Simulation summary

a (0001)-oriented ilmenite-type calcium tin oxide surface (20.3 Å film) was studied in AM05, where its IP equals 4.06 eV. In the lab, CaSnO3 (Pnma) shows an ionisation energy of 8.207 eV (film, 17 nm, in situ UPS). Bi2Sb2Se3Te2S in No. 8 was studied in PBE+D3(BJ), where its volume equals 28.7 Å3/atom. Within DFT (PBE), the (11-20) facet of SrGa2H2 (strontium gallium hydride) in No. 164 (4.4 Å film) is found to have a CBM depth below vacuum of 3.16 eV. Within DFT (PBE), a (10-10)-oriented hexagonal zinc telluride surface in No. 186 (11.3 Å film) is found to have a surface energy γ of 0.21 J m-2. As measured, ZnTe (F-43m) has a surface energy of 0.56 J/m² ((110) face, fracture energy, fracture experiments). A neutral platinum vacancy (V_{Pt}) in a sheet of platinum(IV) sulfide (under +2% of biaxial strain in its plane, 36-atom cell) was studied in HSE06@PBE, where its CBM depth below vacuum equals 4.79 eV. Hf3ZrCN3 in No. 38 was studied in PET-OMAD-S (machine-learned potential), where its K_0 equals 249 GPa. Within DFT-LDA, ordered SnS0.5Se0.5 in No. 38 is found to have a volume of 23.9 Å3/atom. Within DFT (PBE), a (11-20)-oriented calcium cyanamide surface in No. 166 (9.3 Å film) is found to have a surface energy γ of 0.62 J m-2. Within DFT (PBEsol), the (11-20) surface of MgZnO2 in P3m1 (8.2 Å film) is found to have a mean nearest-neighbor separation of 1.925 Å, a geometric slab thickness excluding atomic radii of 6.580 Å and a shortest nearest-neighbor distance of 1.868 Å. Within MACE-MPA-0 (machine-learned potential), SnCSi6 in No. 6 is found to have a volume of 18.7 Å3/atom. Within MACE-MPA-0 (machine-learned potential), PtSeTe in No. 156 is found to have a volume of 23.9 Å3/atom. Within PBE+D3(BJ), a two-dimensional crystal of VSSe in No. 186 (2 layers) is found to have a magnetization M of 0.30 μB/atom. VCo3N (vanadium cobalt nitride) in No. 123 was studied in DFT (r2SCAN), where its magnetization M equals 0.87 μB/atom. The (110) facet of Fe-Co-Ni compound FeCoNi in No. 107 (8.7 Å film) was studied in DFT (PBEsol), where its surface energy γ equals 2.72 J m-2. The neutral copper interstitial (Cu_{i}) in orthorhombic palladium diselenide in No. 61 (24-atom cell, Se-rich) was studied in optB88-vdW (remark: doubtful: it includes the strain energy of another functional's geometry), where its formation energy E_f equals 0.96 eV. ordered Cd0.2Hg0.8S in No. 119 was studied in DFT (PBE) (remark: doubtful), where its elastic stiffness coefficient c44 equals 23.86 GPa, its Poisson's ratio ν_H in the Hill approximation equals 0.362, its longitudinal wave speed c_L in a polycrystal equals 3.281 km/s, its transverse wave speed c_T in a polycrystalline solid equals 1.526 km/s and its Debye temperature from elastic wave velocities equals 170.9 K. Within r2SCAN+D3(BJ), a two-dimensional crystal of 2H-tin(IV) sulfide in No. 164 (4 layers) is found to have a CBM depth below vacuum of 5.18 eV. In the lab, SnS2 (P-3m1) shows an electron affinity of 4.2 eV. Within hybrid DFT (HSE06), a (11-20)-oriented Ga2AlAsSb2 surface in No. 156 (6.4 Å film) is found to have an IP of 5.29 eV. Silicon incorporated on the aluminum sublattice (Si_{Al}) in Ta3AlC2 MAX phase (1 in 8) was studied in MACE-MPA-0 (machine-learned potential), where its substitution energy E_sub equals 0.49 eV. Within hybrid DFT (HSE06), antimony incorporated on the tellurium sublattice (Sb_{Te}) (site 3 of 3) in ordered MoS0.5Te1.5 in No. 156 (16.7% Sb) (remark: doubtful: the moment doesn't fit the electron count, so bands are partly filled on this k-mesh) is found to have a theoretical energy separation between the highest filled and lowest empty states of 0.000 eV, a net spin magnetic moment per cell of 0.516 Bohr magnetons and a maximum local spin moment of 0.308 Bohr magnetons. NaLi3C2O6 in No. 12 was studied in DFT (PBEsol), where its effective mass of electrons equals 0.80 m₀. A neutral magnesium antisite on the tin site (Mg_{Sn}) in Mg2SnSiN4 in No. 82 (32-atom cell) was studied in SCAN, where its theoretical width of the largest electronic gap close to E_F equals 2.338 eV and its theoretical energy separation between the highest filled and lowest empty states equals 0.000 eV. The (10-10) surface of ZrN in P63/mmc (5.5 Å film) was studied in DFT (PBEsol), where its near-Fermi-level density of states (DOS, window half-width ≈ 0.2 eV) equals 0.253 states/eV per atom. The (100) surface of Au3In in Pmmn (4.7 Å film) was studied in PBE+D3(BJ), where its theoretical energy band gap equals 0.00 eV.